rev-vdW-DF2 predicts that ordered RuCl1.5Br1.5 [Amm2, orthorhombic] (ε = +3% along [100], all other strain components zero) has a calculated band gap of 0.00 eV.

rSCAN gives a freestanding sheet of diarsenic triselenide (on the lattice of As2S3) a calculated band gap of 1.35 eV.

HSE06@PBE gives ordered Hf<sub>0.5</sub>Zr<sub>0.5</sub>O<sub>2</sub> [P-4m2, No. 115] a calculated band gap of 6.29 eV.

DFT (LDA) predicts that MgSn<sub>3</sub>O<sub>4</sub> [P4mm, No. 99] has a calculated band gap of 0.87 eV.

WC predicts that Sc<sub>3</sub>GaO<sub>6</sub> [R3, No. 146] has a calculated band gap of 4.21 eV.

hybrid DFT (HSE06) predicts that manganese monotelluride [Fm-3m, No. 225] (+1% biaxial strain in the (111) plane) (remark: not the ground state) has a calculated band gap of 0.00 eV. Experiment gives unstrained MnTe (hexagonal, P63/mmc) an optical gap of 1.25 eV (300 K, optical absorption and reflection).

DFT (LDA) gives alpha-PbO2-type germanium(IV) oxide [Pbcn, No. 60] a calculated band gap of 1.80 eV. When GeO2 (rutile, P42/mnm) is measured, the band gap is 4.68 eV.

HSE06@PBE predicts that Ga2SbAs [P-4m2] has a calculated band gap of 0.90 eV. In the lab, GaAs0.5Sb0.5 (alloy, F-43m) shows a band gap of 0.81 eV.

DFT (PBEsol) gives SbNbO4 [P21/c] a calculated band gap of 2.09 eV. In experiments on SbNbO4 (Pna21), the band gap is 3.12 eV (powder).

DFT (PBEsol) predicts that GaB<sub>2</sub>N<sub>3</sub> [Imm2, No. 44] (-1.6% biaxial strain in the (001) plane) has a calculated band gap of 2.56 eV.

revPBE+D3(BJ) gives a freestanding sheet of BiSb<sub>5</sub>Se<sub>3</sub>Te<sub>6</sub> (-1.5% uniaxial strain along a shortest lattice vector) a calculated band gap of 0.74 eV.

DFT (r2SCAN) predicts that Cu2ScAlO4 [C2/m] (+0.5% uniaxial strain along [010]) has a calculated band gap of 2.29 eV.

GW (G0W0 from PBE) predicts that carborundum [P3m1, No. 156] (+1% uniaxial strain along [0001]) has a calculated band gap of 2.55 eV. In the lab, unstrained SiC (6H, P63mc) shows a band gap of 3.0 eV (UV-Vis-NIR transmission).

HSE03 predicts that Mg<sub>3</sub>GeZn<sub>2</sub>O<sub>6</sub> [P3m1, No. 156] (on the lattice of Mg3CdZn2O6) has a calculated band gap of 1.51 eV.

hybrid DFT (HSE06) gives wurtzite copper monoiodide a calculated band gap of 2.71 eV. In experiments on CuI (F-43m), the band gap is 3.0 eV (approximate).

DFT (LDA) predicts that a freestanding sheet of HfSnSe<sub>4</sub> (+1% uniaxial strain along a shortest lattice vector) has a calculated band gap of 0.00 eV.

DFT (PBEsol) gives yttrium monoaluminate [R-3c, No. 167] (+3% biaxial strain in the (0001) plane, other dimensions held) a calculated band gap of 4.57 eV.

DFT (LDA) predicts that ordered Ba<sub>0.5</sub>Sr<sub>0.5</sub>ZrO<sub>3</sub> [P4/mmm, No. 123] (at 6 GPa) has a calculated band gap of 3.25 eV.

DFT (r2SCAN) predicts that Ba3ZrTi2O9 [P4/mmm] (+3% shear strain between [100] and [001]) has a calculated band gap of 2.15 eV.

DFT (LDA) gives Hg<sub>2</sub>SnSe<sub>4</sub> [I-4, No. 82] a calculated band gap of 0.00 eV.

rVV10 predicts that ordered CdS<sub>0.5</sub>Se<sub>0.5</sub> [P4/mmm, No. 123] has a calculated band gap of 0.00 eV.

DFT (PBE) predicts that a freestanding sheet of BiSbS<sub>3</sub> has a calculated band gap of 0.85 eV.

DFT (PBEsol) gives CoPt<sub>2</sub>NiSi<sub>4</sub> [Pm, No. 6] (at 1.5 GPa) a calculated band gap of 0.00 eV.

DFT (LDA) predicts that cadmium monosulfide [P6<sub>3</sub>mc, No. 186] (on the lattice of CdSe) has a calculated band gap of 0.72 eV. Measurements on unstrained CdS (wurtzite, P63mc) find a band gap of 2.42 eV (at Γ).

DFT (PBE) gives Ga<sub>3</sub>P<sub>2</sub>Sb [P3m1, No. 156] (on the lattice of Ga3As2Sb) a calculated band gap of 0.00 eV. In experiments on Ga3P2Sb (alloy, F-43m), the band gap is 1.65 eV (film).

vdW-DF2 gives PdTaNbS6 [Cm] (+0.75% uniaxial strain along [010]) a calculated band gap of 0.00 eV.

HSE06@PBE predicts that InGa7P5As3 [Cm] (+1% uniaxial strain along [010]) (remark: doubtful: the k-mesh, or the interpolation on it, may be too coarse) has a calculated band gap of 1.49 eV.

HSE06@PBE gives β-YPS [C2/m, No. 12] a calculated band gap of 6.57 eV.

DFT (PBE) predicts that a sheet of Mo2SSe3 (+1.5% biaxial strain in its plane) has a calculated band gap of 1.47 eV.

r2SCAN0 gives Ge<sub>4</sub>ScBi<sub>3</sub>Te<sub>10</sub> [Pm, No. 6] (remark: doubtful) a calculated band gap of 1.76 eV.

DFT (LDA) gives Pb2ZrSnO6 [P4mm] a calculated band gap of 2.15 eV.

DFT (r2SCAN) predicts that ZrSn<sub>2</sub>PtSe<sub>8</sub> [C2/m, No. 12] (+1.5% shear strain between [001] and [010]) has a calculated band gap of 0.42 eV.